DFT results

compound & symmetry & case & theory & remark & mean atomic volume [Å³ per atom] & measured \\
\hline
orthorhombic ZnSnO$_{2}$ & Pmmn, orthorhombic & - & SevenNet-0 (machine-learned potential) & - & 14.8 & - \\
cubic Ni$_{3}$AgIn$_{4}$ & Im-3m, cubic & - & DFT-PBEsol & - & 16.0 & - \\
trigonal BaMgAg$_{2}$As$_{2}$O$_{8}$ & P-3, trigonal & - & MACE-MPA-0 (machine-learned potential) & - & 14.3 & - \\
trigonal MgMnTeO$_{6}$ & P312, trigonal & at a pressure of 8 GPa & DFT (LDA) & not the ground state & 9.8 & - \\
CaAl2S4 & I422 & +1.6% uniaxial strain along [100] & DFT-PBEsol & - & 21.3 & - \\
tetragonal UPt$_{2}$Ge$_{2}$ & I4/mmm, tetragonal & - & PET-OMat-S (machine-learned potential) & - & 18.5 & - \\
tetragonal IrCu & I4$_{1}$/amd, tetragonal & - & r²SCAN-L & - & 13.3 & - \\
Pd5Ge & C2/m & - & DFT-r2SCAN & - & 15.0 & - \\
tetragonal MgLiP & P4/nmm, tetragonal & - & HSE12 & - & 15.7 & - \\
Zr7TiSi8 & Cm & - & DFT-PBEsol & - & 17.0 & - \\
tetragonal SrCrO$_{2}$ & P4/mmm, tetragonal & under biaxial strain of +1% in the (100) plane & DFT-HSE06 & - & 13.9 & - \\
monoclinic PdCu$_{2}$F$_{5}$ & C2/m, monoclinic & - & DFT-PBEsol & - & 14.2 & - \\
TiO$_{2}$(B) & - & - & DFT-r2SCAN & - & 12.0 & TiO2 (P42/mnm): volume 10.41 Å³/atom (diffraction) \\
triclinic CuMnO$_{2}$ & P-1, triclinic & - & SevenNet-0 (machine-learned potential) & - & 12.2 & CuMnO2 (C2/m): volume 11.38 Å³/atom (diffraction) \\
monoclinic PtIrNiSi$_{3}$ & Pm, monoclinic & - & DFT-r2SCAN & - & 13.2 & - \\
rhombohedral La$_{2}$GeBr$_{2}$ & R-3m, rhombohedral & - & r²SCAN+D3(BJ) & - & 33.6 & - \\